Simulation summary

ullmannite-type IrBiSe
functional: r²SCAN+rVV10
lattice thermal conductivity in its best direction at 300 K by the Boltzmann equation in r2SCAN: 13.93 W/(m K)

Rb₃AgSi₄ (rubidium silver silicide) (Pmmn)
functional: r²SCAN
volume: 32 Å³ per atom

La2Fe2Co15 (R-3m), (11-23) surface
functional: r²SCAN
surface energy: 1.8 J/m²

Zn₄B₆O₁₃ (I-43m)
functional: r²SCAN
volume: 9 Å³ per atom
measured: volume = 9.07 Å³/atom (5 K, diffraction)

cadmium hydroxide chloride (P-3m1)
functional: r²SCAN+D4
lowest optical vibration at Γ: 34 cm⁻¹
highest vibration at Γ, with the longitudinal shift: 3765 cm⁻¹
static permittivity across the layers: 4.15

Sc₄TaN₅ (scandium tantalum nitride) (C2/m), (101) surface
functional: r²SCAN
surface energy: 1.5 J/m²

SrAg₄Cd intermetallic (Cmmm)
functional: r²SCAN
spin polarisation of the current, negative for the minority spin: 0.00 %
lowest plasma frequency of any direction: 5.06 eV
highest plasma frequency of any direction: 7.61 eV
resistivity times mean free path: 12.9 10⁻¹⁶ Ω m²
resistivity times mean free path, along the best axis: 9.0 10⁻¹⁶ Ω m²
resistivity times mean free path, along the worst axis: 18.3 10⁻¹⁶ Ω m²

MnFeCo₆ intermetallic (Amm2)
functional: r²SCAN
net magnetic moment: 2.2 μB per atom

YBiO4 (P2/c)
functional: r²SCAN
net magnetic moment: 0.0 μB per atom

Rb₃GdBr₆ (rubidium gadolinium bromide) (C2)
functional: r²SCAN with the gap of HSE06, with independent particles
film's extinction coefficient k at 193 nm: 0.01
film's refractive index n at 193 nm: 1.86

InNbO4 (P2/c)
functional: the Bethe-Salpeter equation for an X-ray absorption spectrum (on r²SCAN's bands)
cross-section at the first peak of the O K edge by the Bethe-Salpeter equation: 2.00 Mb

LiSnF₃ (lithium tin fluoride) (R3m)
functional: r²SCAN+rVV10
shear modulus: 16 GPa
Young's modulus: 41 GPa

Ga₃CuAs₂Te₂ (P-4m2)
functional: HSEsol
computed least direct gap: 0.93 eV
computed band gap with spin-orbit coupling: 0.75 eV
density: 5.77 g/cm³
energy above competing phases: 16 meV/atom

Mn₇Ni₉ intermetallic (I4/mmm)
functional: r²SCAN+DMFT at 600 K with a fixed double counting, paramagnetic, with an assumed rate for phonons
resistivity at 600 K by DMFT: 125 μΩ cm
Seebeck coefficient at 600 K by DMFT: 12.8 μV/K

Sr₂TbRuO₆ (strontium terbium ruthenium oxide) (P2₁/c), (11-1) surface
functional: r²SCAN
surface energy: 1.2 J/m²

Mg₄CoNi₂C₅ (magnesium cobalt nickel carbide) (P-1)
functional: r²SCAN+rVV10
density: 3.66 g/cm³
energy above competing phases: 172 meV/atom
cohesive energy: 4.93 eV/atom

Gd3SbO7 (Cmcm)
functional: r²SCAN
remark: the magnetic order is undecided
largest atomic moment: 6.88 μB
magnetisation: 0.00 T
lead of parallel spins over the best other order: -3 meV per magnetic atom

ordered AgGaSe₀.₅S₁.₅ (C2)
functional: AMSET without the carriers' screening of phonons (r²SCAN's bands fitted to HSE06's, with spin-orbit coupling)
share of polar phonons in the pure crystal's scattering of holes at 600 K: 91 %
ratio of the best axis's peak power factor with holes at 600 K by AMSET to the worst axis's at that doping: 1.4
peak power factor with holes at 600 K by AMSET along the best axis: 8.3 μW/(cm K²)
conductivity with 10¹⁹ holes per cm³ at 600 K by AMSET: 9 S/cm
mobility with 10¹⁹ holes per cm³ at 600 K by AMSET: 6 cm²/(V s)

chalcopyrite copper thiogallate
functional: Boltzmann equation in r²SCAN
share of the lattice thermal conductivity that is tunnelling between modes at 300 K by the Boltzmann equation in r2SCAN: 1.52 %
ratio of the best direction's lattice thermal conductivity to the worst's at 300 K by the Boltzmann equation in r2SCAN: 1.13
lattice thermal conductivity in its worst direction at 300 K by the Boltzmann equation in r2SCAN: 10.66 W/(m K)
mean width of the phonons, as a share of their frequency, in r2SCAN at 300 K: 2.8 %
mean lattice thermal conductivity at 300 K by the Boltzmann equation in r2SCAN: 11.11 W/(m K)
measured: thermal conductivity = 9.3 W/(m K) (295 K)

rock-salt TaC (Fm-3m)
functional: linear response in r²SCAN
electron-phonon coupling λ in r2SCAN: 0.96
measured: electron–phonon coupling constant = 0.62

tetragonal Aurivillius-phase SBTi
functional: r²SCAN
computed Kane energy of the transition across the least direct gap: 0.01 eV

Sc3AlSi2 (Cmcm), (103) surface
functional: r²SCAN
work function: 4.1 eV

AlCdSbS (R3m)
functional: r²SCAN+rVV10 with the gap of HSE06, with independent particles
film's extinction coefficient k at 633 nm: 0.03
film's refractive index n at 633 nm: 2.96

In7AlAs8 (F-43m)
functional: r²SCAN, of the electrons alone, at long wavelengths
birefringence: 0.000
refractive index: 3.460

Sc2CBi (P63/mmc)
functional: r²SCAN
formation energy: -0.8 eV per atom

ZrPdGe (zirconium palladium germanide) (Pnma)
functional: r²SCAN
bulk modulus: 161 GPa

LiInGeO4 (Pnma)
functional: r²SCAN
computed band gap: 3.2 eV

VMo₅B₄ (vanadium molybdenum boride) (P4/m)
functional: r²SCAN
spread of the superconducting gap over the Fermi surface in r2SCAN, with any correction for spin-orbit coupling: 34 %
London penetration depth without defects in r2SCAN, with any correction for spin-orbit coupling: 49 nm
coherence length without defects in r2SCAN, with any correction for spin-orbit coupling: 122 nm
product of λ and the phonons' mean square energy: 686 meV²
logarithmic mean energy of the phonons that couple in r2SCAN, with any correction for spin-orbit coupling: 28.6 meV

Hf₅Sn₄ intermetallic (P6₃/mcm)
functional: r²SCAN
ratio of the second-greatest to the greatest of the three principal plasma energies: 0.62
share of sunlight that a flat surface absorbs: 47 %
plasmonic quality −ε1/ε2 at 1550 nm: 0.00
reflectance at 1550 nm: 59 %
contrast of the reflectance between polarisations at 1550 nm: 9 points

Mg₂HgTe₃ (magnesium mercury telluride) (Imm2)
functional: r²SCAN+rVV10
bulk modulus: 40 GPa

melilite-type Be₂Ho₂SiO₇, temperature: 300
functional: HSE
lattice thermal conductivity in its best direction at 300 K by the Boltzmann equation in HSE06: 8.44 W/(m K)
mean lattice thermal conductivity with one isotope of each element at 300 K by the Boltzmann equation in HSE06: 7.12 W/(m K)
share of the heat-carrying phonons' scattering that is by four-phonon collisions at 300 K by the Boltzmann equation in HSE06: 7.7 %
free path beyond which half of the heat is carried at 300 K by the Boltzmann equation in HSE06: 97.2 nm
lattice thermal conductivity along a at 300 K by the Boltzmann equation in HSE06: 6.44 W/(m K)
lattice thermal conductivity along b at 300 K by the Boltzmann equation in HSE06: 6.44 W/(m K)

ordered TiGe₀.₇₅Si₀.₂₅ (P2₁/m)
functional: r²SCAN
bulk modulus: 141 GPa